Q: What does r2SCAN give for ordered TiS0.5Se1.5 (P-1, no. 2)?
A: The computed band gap is 0.00 eV.

Q: What does r2SCAN give for Ba2AuO3 (Immm, no. 71)?
A: The D(E) averaged from about 0.2 eV below to about 0.2 eV above EF is 0.071 states/eV per atom.

Q: What does r2SCAN give for Mg2Sc2Ni (I4/mmm, no. 139) (ε_biax = -2% in the (001) plane) (remark: without LO-TO splitting)?
A: The highest-frequency Γ mode without LO–TO splitting is 273 1/cm.

Q: What does r2SCAN give for rock-salt lead telluride (Fm-3m, no. 225) (uniaxially strained by +2.4% along [111]) (remark: without LO-TO splitting)?
A: The highest-frequency Γ mode without LO–TO splitting is 21 1/cm.
Experimentally, unstrained PbTe (rocksalt, Fm-3m) has a highest zone-centre phonon of 25.81 cm⁻¹ (single crystal, 100 K, inelastic neutron scattering).

Task: estimate the rVV10 result for 3R graphite (carbon) (uniaxially strained by -1% along [11-20]) (remark: without LO-TO splitting).
Answer: highest-frequency Γ mode without LO–TO splitting 1574 1/cm
Experimentally, unstrained C (diamond, Fd-3m) has a highest zone-centre phonon of 1332 cm⁻¹ (single crystal, Raman).

Q: What does r2SCAN give for RaMg2SeS2 (Immm, no. 71)?
A: The lowest ω_opt(Γ) (< 0 if imaginary) is 58.45 1/cm, the mean electronic dielectric constant ε∞ is 4.772 and the polarization-averaged long-wavelength refractive index is 2.184.

Q: What does r2SCAN+D3(BJ) give for β-V2O5 (P21/m)?
A: The lowest ω_opt(Γ) (< 0 if imaginary) is 97.56 1/cm.

Task: estimate the PBEsol result for Sr2AuAs (Fm-3m) (on the lattice of Ba2AuAs) (remark: without LO-TO splitting).
Answer: highest-frequency Γ mode without LO–TO splitting 107 1/cm

Q: What does PBEsol give for NaLiCd2I6 (Cm)?
A: The formation energy per atom is -0.99 eV per atom.

Q: What does GW (G0W0@PBE) give for SrNbNO2 (P4mm, no. 99) (shear strain of +4.5% between the [100] and [001] directions)?
A: The computed band gap is 2.94 eV.
As measured, unstrained SrNbNO2 (alloy, I4/mcm) has a band gap of 1.9 eV (optical absorption edge).

Task: estimate the PBEsol result for Sc2O (P63mc, no. 186).
Answer: atomic volume 15.2 Å³/atom

Task: estimate the PBEsol result for W2P3 (P-6m2, no. 187).
Answer: lowest ω_opt(Γ) (< 0 if imaginary) 112.0 1/cm

Task: estimate the LDA result for RbScZnBr6 (P312).
Answer: computed band gap 2.73 eV

Task: estimate the SCAN0 result for YAlTe3 (P21/m).
Answer: computed band gap 2.42 eV

Q: What does HSE03 give for Hf2AlSi2 (Immm, no. 71) (ε_biax = -1.6% in the (010) plane)?
A: The D(E) averaged from about 0.2 eV below to about 0.2 eV above EF is 0.349 states/eV per atom, the strain energy is 7.290 meV/atom and the average in-plane stress (tensile positive) is -4.524 GPa.

Q: What does HSE06 give for PbTiO3 (Imma) (on the lattice of PbHfO3)?
A: The computed band gap is 2.92 eV.

Q: What does r2SCAN+SOC give for RuPtO4 (Cmmm, no. 65)?
A: The atomic volume is 10.7 Å³/atom.

Task: estimate the HSE06 result for La2YFe3Si6 (C2/m).
Answer: formation energy per atom -0.29 eV per atom

Task: estimate the r2SCAN result for AgTaCl6 (R-3, no. 148) (ε_biax = +0.75% in the (0001) plane).
Answer: atomic volume 25.4 Å³/atom

Q: What does r2SCAN give for ordered Cd0.2Hg0.8Te (R3m, no. 160) (remark: without LO-TO splitting)?
A: The highest-frequency Γ mode without LO–TO splitting is 147 1/cm.
When Cd0.2Hg0.8Te (alloy, F-43m) is measured, the highest zone-centre phonon is 151.5 cm⁻¹ (film, 300 K, far-infrared reflectivity).

Q: What does MACE-MPA-0 (machine-learned potential) give for YTiC (P4/nmm, no. 129)?
A: The bulk modulus K is 83 GPa.

Task: estimate the HISS result for TaIrGe (F-43m, no. 216) (ε_biax = +1% in the (110) plane).
Answer: computed lowest direct band-gap energy E_dir 2.753 eV

Q: What does rVV10 give for AlBr2I (P-1, no. 2) (remark: without LO-TO splitting)?
A: The highest-frequency Γ mode without LO–TO splitting is 426 1/cm.

Q: What does r2SCAN give for LaCO3F (P-62m) (+3.6% shear strain between [0001] and [11-20])?
A: The avg. NN distance rNN is 1.654 Å, the min. F–1NN distance is 2.373 Å and the distance from fluorine to the furthest atom in its first coordination sphere is 2.708 Å.

Q: What does OFR2 give for NbSi (Fm-3m, no. 225) (remark: doubtful: it includes the strain energy of another functional's geometry)?
A: The formation energy per atom is -0.22 eV per atom.

Task: estimate the r2SCAN result for BaAgBiSeS2 (Pm, no. 6) (remark: doubtful).
Answer: directional harmonic mean hole mass ⟨1/mh*⟩⁻¹ 1.879 m_e

Task: estimate the DD-RSH-CAM result for ScZnAlO4 (R3m) (+1.2% uniaxial strain along [0001]).
Answer: computed band gap 6.54 eV

Q: What does r2SCAN give for TlMgYCl6 (P312, no. 149)?
A: The formation energy per atom is -2.17 eV per atom.

Q: What does optB88-vdW give for Ag2ZnPbTe4 (I-42m, no. 121) (under 3 GPa)?
A: The atomic volume is 32.5 Å³/atom.

Q: What does PET-OMat-S (machine-learned potential) give for YNiGe (P63/mmc, no. 194)?
A: The bulk modulus K is 96 GPa.

Q: What does r2SCAN+SOC give for BaPd2Au4 (I4/mmm)?
A: The D(E) averaged from about 0.2 eV below to about 0.2 eV above EF is 0.356 states/eV per atom.

Task: estimate the HSE06 result for Ca2Pd2Zn (C2/m, no. 12).
Answer: computed band gap 0.00 eV